Q: What does r2SCAN+D4 give for Hg<sub>4</sub>OHCl<sub>3</sub> (Pm)?
A: The magnetic moment is 0.0 μB per atom.

Q: What does an independent-particle absorption spectrum (r2SCAN, shifted to G0W0's gap) give for sodium lithium beryllium fluoride (NaLiBe<sub>2</sub>F<sub>6</sub>) (C2/c) (gap: G0W0, wavelength: 157, thickness: 500)?
A: The computed height of the onset of absorption above the band gap is 0.04 eV, the refractive index at 157 nm is 1.35 and the birefringence at 157 nm is 0.003.

Task: estimate the r2SCAN meta-GGA result for potassium difluoroiodate (P-4).
Answer: formation energy -1.5 eV per atom
Experimentally, KIO2F2 (Pca21) has a formation enthalpy of -876.6 kJ/mol (single crystal, 298 K).

Q: What does r2SCAN+rVV10 give for CsZnInCl4 (Pnma)?
A: The formation energy is -1.6 eV per atom.

Task: estimate the r2SCAN meta-GGA result for LaCd<sub>3</sub> intermetallic (Fm-3m).
Answer: formation energy -0.4 eV per atom

Task: estimate the r2SCAN meta-GGA result for lithium aluminum molybdate (C2).
Answer: formation energy -2.4 eV per atom

Q: What does PBEsol with the coupling to phonons give for TiNbRu2 (Fm-3m)?
A: The Sommerfeld coefficient γ is 23.74 mJ/(mol K²).

Q: What does r2SCAN+rVV10 give for LiCl3 (Pnma)?
A: The highest vibration at Γ, without the longitudinal shift is 477 cm⁻¹.

Task: estimate the r2SCAN meta-GGA result for lead(II) sulfate (P3<sub>2</sub>21).
Answer: volume 17 Å³ per atom

Task: estimate the Boltzmann equation in r2SCAN result for Sc<sub>2</sub>GaO<sub>6</sub>B (C2/m) (temperature: 300).
Answer: mean lattice thermal conductivity at 300 K by the Boltzmann equation in r2SCAN 8.18 W/(m K)

Q: What does HSE06 hybrid DFT give for BN (P-6m2)?
A: The computed band gap is 5.7 eV.
Measurements on it find an optical gap of 6.04 eV (deep-UV cryogenic micro-photoluminescence of the exciton).

Q: What does PBEsol, at 300 K with vibrations give for NaZnBi intermetallic (P4/nmm)?
A: The volume at 300 K with vibrations by PBEsol is 26.20 Å³ per atom.